{"compound": "GaInO₃(0001)", "space_group": "No. 148", "system": "4.7 Å film", "method": "PBEsol", "ionization energy [eV]": 5.34}
{"compound": "ZrTiO4", "space_group": "P21212", "system": "(010) surface, 10.3 Å film", "method": "WC", "ionization energy [eV]": 6.72}
{"compound": "alpha-quartz germanium dioxide(0001)", "system": "9.4 Å film", "method": "HSE06", "ionization energy [eV]": 9.41}
{"compound": "MgSe", "system": "(11-20) film, about 8 Å thick", "method": "r²SCAN+rVV10", "ionization energy [eV]": 6.60}
{"compound": "zinc-blende SiSn(110)", "system": "10.7 Å film, hydrogen-capped", "method": "PBE", "ionization energy [eV]": 4.56}
{"compound": "alpha-tin selenide", "space_group": "No. 62", "system": "2D form, 1 layer", "method": "optB88-vdW", "ionization energy [eV]": 4.54, "experimental value": "SnSe (orthorhombic (GeS-type, Pnma)): ionisation energy = 4.92 eV ((100) face, XPS secondary cut-off)"}
{"compound": "strontium telluride", "system": "(001)-oriented film, about 13 Å thick, with Sn for the outermost Sr", "method": "r²SCAN", "ionization energy [eV]": 4.95}
{"compound": "MgHg₄S₅(11-20)", "space_group": "No. 160", "system": "6.3 Å film", "method": "PBE", "ionization energy [eV]": 5.70}
{"compound": "wurtzite indium antimonide(10-10)", "system": "4.0 Å film", "method": "PBEsol", "ionization energy [eV]": 4.85, "experimental value": "InSb (F-43m): ionisation energy = 4.8 eV (sum of gap and electron affinity)"}
{"compound": "Hf₂ZrSe₆", "space_group": "No. 162", "system": "2D form, 3 layers", "method": "HSE06@PBE", "ionization energy [eV]": 5.87}
{"compound": "MgZn₅O₆(10-10)", "space_group": "No. 157", "system": "14.6 Å film", "method": "PBEsol+D3", "ionization energy [eV]": 6.02}
{"compound": "Al2PAs", "space_group": "R3m", "system": "(11-20) surface, 11.8 Å film", "method": "LDA", "ionization energy [eV]": 5.67}
{"compound": "MoWS₄", "system": "neutral W vacancy defect in a sheet, 36-atom cell", "method": "PBEsol", "ionization energy [eV]": 5.61}
{"compound": "Hg₆Si₂O₇", "system": "2D form", "method": "PBE+D3(BJ)", "ionization energy [eV]": 5.52}
{"compound": "RuTe2", "system": "(010) film, about 13 Å thick, with S for the outermost Te", "method": "rev-vdW-DF2", "ionization energy [eV]": 5.19}
{"compound": "antifluorite potassium sulfide(111)", "system": "12.7 Å film", "method": "PBEsol", "ionization energy [eV]": 3.27}
{"compound": "LiCuH₂(110)", "space_group": "No. 122", "system": "7.5 Å film", "method": "PBE", "ionization energy [eV]": 4.22}
{"compound": "Zn₂NCl", "space_group": "No. 160", "system": "2D form, 1 layer", "method": "PBEsol+D3(BJ)", "remark": "doubtful", "ionization energy [eV]": 4.15}
{"compound": "double perovskite LiBa₂ReO₆(110)", "system": "11.4 Å film", "method": "HSE06@PBE", "ionization energy [eV]": 6.71}
{"compound": "Mg₄TeSe₃(11-20)", "space_group": "No. 160", "system": "6.5 Å film", "method": "HSE06", "ionization energy [eV]": 6.25}
{"compound": "scandium oxide(100)", "space_group": "No. 12", "system": "5.6 Å film", "method": "PBE", "ionization energy [eV]": 6.17}
{"compound": "HgMg₃S₃Se(11-20)", "space_group": "No. 156", "system": "6.2 Å film", "method": "WC", "ionization energy [eV]": 5.70}
{"compound": "cadmium germanium nitride(11-20)", "space_group": "No. 156", "system": "4.9 Å film", "method": "PW91", "ionization energy [eV]": 5.22}
{"compound": "Hg2STe", "space_group": "R3m", "system": "(11-20) surface, 4.4 Å film", "method": "AM05", "ionization energy [eV]": 5.20}
{"compound": "LiAgF₄(001)", "space_group": "No. 14", "system": "8.1 Å film", "method": "HSE06@PBE", "ionization energy [eV]": 10.61}
{"compound": "In4TeSe2S", "space_group": "Cm", "system": "sheet, 1 layer", "method": "r²SCAN+D3(BJ)", "remark": "doubtful", "ionization energy [eV]": 5.83}
{"compound": "lead fluoride(001)", "space_group": "No. 19", "system": "16.1 Å film", "method": "PBEsol", "ionization energy [eV]": 6.45}
{"compound": "PbSn₄SeTe₄(100)", "space_group": "No. 107", "system": "9.0 Å film", "method": "r²SCAN+rVV10", "ionization energy [eV]": 4.77}
{"compound": "antifluorite potassium selenide(111)", "system": "17.2 Å film", "method": "HSE06@PBE", "ionization energy [eV]": 4.02}
{"compound": "4H-tin disulfide", "system": "2D form, 3 layers", "method": "LDA", "ionization energy [eV]": 6.86, "experimental value": "SnS2 (P-3m1): ionisation energy = 6.44 eV (single crystal, 300 K, slight surface contamination, possible band bending, XPS)"}
{"compound": "Hf₂ZrS₆", "system": "2D form", "method": "PBEsol", "ionization energy [eV]": 6.31}
{"compound": "SnSiO₄(100)", "space_group": "No. 113", "system": "4.5 Å film", "method": "PBE", "ionization energy [eV]": 7.92}